{"compound": "rock-salt burnt lime", "system": "+0.8% uniaxial deformation along [110]", "method": "r2SCAN+D3(BJ)", "remark": "without LO-TO splitting", "top optical phonon [cm⁻¹]": 298, "expt.": "unstrained CaO (Fm-3m): highest zone-centre phonon = 311 cm⁻¹"}
{"compound": "intermetallic Hf2TiAg", "space_group": "P4/mmm, No. 123", "method": "GGA-PBEsol", "remark": "without LO-TO splitting", "top optical phonon [cm⁻¹]": 240}
{"compound": "cobalt aluminum germanide Co2AlGe2", "space_group": "P-3m1, No. 164", "system": "under biaxial strain of -2% in the (0001) plane", "method": "PET-OMat-S (machine-learned potential)", "remark": "without LO-TO splitting", "top optical phonon [cm⁻¹]": 369}
{"compound": "InZn5", "space_group": "P4/mmm", "method": "PET-OMAD-S (machine-learned potential)", "remark": "without LO-TO splitting", "top optical phonon [cm⁻¹]": 171}
{"compound": "Sr2Mg3O5", "space_group": "Immm", "system": "+1.6% uniaxial strain along [001], other dimensions held", "method": "HSE", "remark": "without LO-TO splitting", "top optical phonon [cm⁻¹]": 580}
{"compound": "intermetallic LaCoIn5", "space_group": "P4/mmm, No. 123", "method": "r²SCAN", "remark": "without LO-TO splitting", "top optical phonon [cm⁻¹]": 181}
{"compound": "strontium lanthanum platinum antimonide SrLaPt2Sb2", "space_group": "P-3m1, No. 164", "method": "r²SCAN", "remark": "without LO-TO splitting", "top optical phonon [cm⁻¹]": 185}
{"compound": "Ge3Si2C3", "space_group": "Fmm2, No. 42", "method": "GGA-PBEsol", "remark": "without LO-TO splitting", "top optical phonon [cm⁻¹]": 725}
{"compound": "BaIr2Cd", "space_group": "R-3m", "method": "GGA-PBEsol", "remark": "without LO-TO splitting", "top optical phonon [cm⁻¹]": 222}
{"compound": "CsPbCO3F", "space_group": "P-6m2, No. 187", "system": "(0001) biaxial strain, ε∥ = +1.5%, ε⊥ = 0", "method": "GGA-PBEsol", "remark": "without LO-TO splitting", "top optical phonon [cm⁻¹]": 1401, "expt.": "unstrained CsPbCO3F (P-6m2): highest zone-centre phonon = 1407 cm⁻¹ (vibrational spectroscopy)"}
{"compound": "rhombohedral Al4C3", "space_group": "R-3m", "system": "+1.8% shear strain between [0001] and [11-20]", "method": "r²SCAN", "remark": "without LO-TO splitting", "top optical phonon [cm⁻¹]": 883, "expt.": "unstrained Al4C3 (R-3m): highest zone-centre phonon = 864.4 cm⁻¹ (powder, Raman)"}
{"compound": "BaAu3Si", "space_group": "I4mm", "method": "SevenNet-l3i5 (machine-learned potential)", "remark": "without LO-TO splitting", "top optical phonon [cm⁻¹]": 277}
{"compound": "InGa5Te3Se3", "space_group": "Cm", "method": "rVV10", "remark": "without LO-TO splitting", "top optical phonon [cm⁻¹]": 268}
{"compound": "MoSi2", "space_group": "Cmcm", "method": "HSE", "remark": "without LO-TO splitting", "top optical phonon [cm⁻¹]": 374, "expt.": "MoSi2 (I4/mmm): highest zone-centre phonon = 440 cm⁻¹ (Raman scattering)"}
{"compound": "intermetallic NbIrCo", "space_group": "P63/mmc, No. 194", "method": "HSE", "remark": "without LO-TO splitting", "top optical phonon [cm⁻¹]": 244}
{"compound": "rubidium carbide RbC", "space_group": "Immm, No. 71", "method": "r²SCAN", "remark": "without LO-TO splitting", "top optical phonon [cm⁻¹]": 1870}
{"compound": "CdLa2SiO6", "space_group": "R-3", "method": "GGA-PBEsol", "remark": "without LO-TO splitting", "top optical phonon [cm⁻¹]": 713}
{"compound": "Na2YSbTe4", "space_group": "P2/m, No. 10", "method": "PET-OMat-S (machine-learned potential)", "remark": "without LO-TO splitting", "top optical phonon [cm⁻¹]": 174}
{"compound": "YHAt2", "space_group": "P63/mmc, No. 194", "method": "rVV10", "remark": "without LO-TO splitting", "top optical phonon [cm⁻¹]": 801}
{"compound": "intermetallic V5Au", "space_group": "Cmmm, No. 65", "method": "SevenNet-l3i5 (machine-learned potential)", "remark": "without LO-TO splitting", "top optical phonon [cm⁻¹]": 288}
{"compound": "NaIn3P2Te2", "space_group": "P-4m2, No. 115", "system": "under biaxial strain of -1% in the (001) plane", "method": "HSE", "remark": "without LO-TO splitting", "top optical phonon [cm⁻¹]": 320}
{"compound": "intermetallic Ti2Rh", "space_group": "I4/mmm, No. 139", "system": "-3% [001] uniaxial strain, lateral dimensions fixed", "method": "GGA-PBEsol", "remark": "without LO-TO splitting", "top optical phonon [cm⁻¹]": 362}
{"compound": "intermetallic Hf2CrPd", "space_group": "Fm-3m, No. 225", "method": "GGA-PBEsol", "remark": "without LO-TO splitting", "top optical phonon [cm⁻¹]": 199}
{"compound": "K2CaZnF6", "space_group": "Fm-3m", "method": "GGA-PBEsol", "remark": "without LO-TO splitting", "top optical phonon [cm⁻¹]": 512}
{"compound": "Li2MgZrSe4", "space_group": "P2/m", "method": "r²SCAN", "remark": "without LO-TO splitting", "top optical phonon [cm⁻¹]": 312}
{"compound": "YTiAl4", "space_group": "F-43m", "method": "HSE", "remark": "without LO-TO splitting", "top optical phonon [cm⁻¹]": 470}
{"compound": "rhombohedral lanthanum aluminium oxide", "system": "under biaxial strain of -3% in the (0001) plane", "method": "GGA-PBEsol", "remark": "without LO-TO splitting", "top optical phonon [cm⁻¹]": 815}
{"compound": "ordered MoSi0.5Ge0.5", "space_group": "Pmmm, No. 47", "method": "HSE", "remark": "without LO-TO splitting", "top optical phonon [cm⁻¹]": 372}
{"compound": "L12 FePd3", "method": "r²SCAN", "remark": "without LO-TO splitting", "top optical phonon [cm⁻¹]": 218}
{"compound": "intermetallic ScZnGaIn", "space_group": "Pmmm, No. 47", "method": "GGA-PBEsol", "remark": "without LO-TO splitting", "top optical phonon [cm⁻¹]": 246}
{"compound": "3R β-CuCNS", "system": "+1% uniaxial deformation along [11-20]", "method": "GGA-PBEsol", "remark": "without LO-TO splitting", "top optical phonon [cm⁻¹]": 2161, "expt.": "unstrained CuCNS (3-layer polytype, R3m): highest zone-centre phonon = 2173 cm⁻¹ (powder, Raman)"}
{"compound": "In3BN2P2", "space_group": "P-4m2, No. 115", "method": "HSE", "remark": "without LO-TO splitting", "top optical phonon [cm⁻¹]": 665}